With r²SCAN, we obtain for SiGe2P4 [P21/m] a volume per atom of 23 Å3/atom.
With DFT-LDA, we obtain for FeB [Cmcm] (spins parallel) a maximum local spin moment of 1.069 μ_B. In experiments on FeB (Pnma), the ordered moment is 1.1 μB (for Fe, 4 K, magnetisation).